| crystal | space group | functional | result | experimental value |
|---|---|---|---|---|
| NbGaO4 | No. 82 | WC | volume per atom 24.0 Å^3/atom | NbGaO4 (C2): volume 12.59 Å³/atom (diffraction) |
| Al2CuAgTe4 | No. 121 | r2SCAN | θD^el 218.9 K | - |